compound	space group	case	method	remark	result	lab value
Ge9Si	R3m	biaxial ε∥ = -1.5%, (10-10) plane	Tersoff (force field)	-	strain energy 5.754 meV atom⁻¹; average in-plane normal stress (+ tensile, − compressive) -2.815 GPa	-
magnesium zirconium nitride Mg4ZrN4	P-43m	+1.5% biaxial (001) strain at constant perpendicular cell length	GW (G₀W₀@PBEsol)	-	theoretical energy band gap 3.17 eV	-
PtAgNiAl intermetallic	Pmmm	-	PET-OMat-S (machine-learned potential)	-	B0 160 GPa	-
tetrataenite (FeNi)	-	-	DFT-PBEsol	-	mass density 8.850 g/cm^3; mean nearest-neighbour distance 2.467 Å; a 2.467 Å; unit-cell parameter c 3.530 Å; avg. NN distance at the Ni site (12 neighbors) 2.477 Å	a = 2.533, c = 3.582 Å (tetrataenite, X-ray diffraction); FeNi (tetrataenite, P4/mmm): density = 8.28 g/cm³
Ba2InSbSe5	Cmc21	biaxial ε∥ = +3%, (001) plane	DFT (LDA)	-	V/N 29.4 Å3/atom	unstrained Ba2InSbSe5 (Cmc21): volume = 29.56 Å³/atom (153 K, diffraction)
SiC	P63/mmc	-	revPBE	-	mean density of states in a window of roughly ±0.2 eV centred on EF 0.114 states/eV per atom	-
2H-CuInO2	-	-	vdW-DF-cx	-	theoretical energy band gap 0.23 eV	-
lutetium gallium oxide LuGaO3	P63/mmc	+0.75% shear, axes [0001] and [11-20]	DFT-PBEsol	-	theoretical energy band gap 2.09 eV	-
TiTa	R-3m	-	revPBE	-	density of states at the Fermi level 1.475 states/eV per atom; mean magnitude of the group velocity on the Fermi surface 4.317 10⁵ m/s	-
ScAlO3	R32	+1% uniaxial strain along [0001]	PET-OMAD-S+D3(BJ) (machine-learned potential)	-	V/N 9.9 Å3/atom	unstrained ScAlO3 (Pnma): volume = 9.30 Å³/atom (283 K, diffraction)
zinc tungsten oxide ZnWO4	P2/c	-	DFT-PBEsol	doubtful	harmonic mean of the directional hole effective masses 1.076 m_0	-
Al8P3As5	Pm	-	DFT (LDA)	-	theoretical Eg (direct) 1.260 eV	-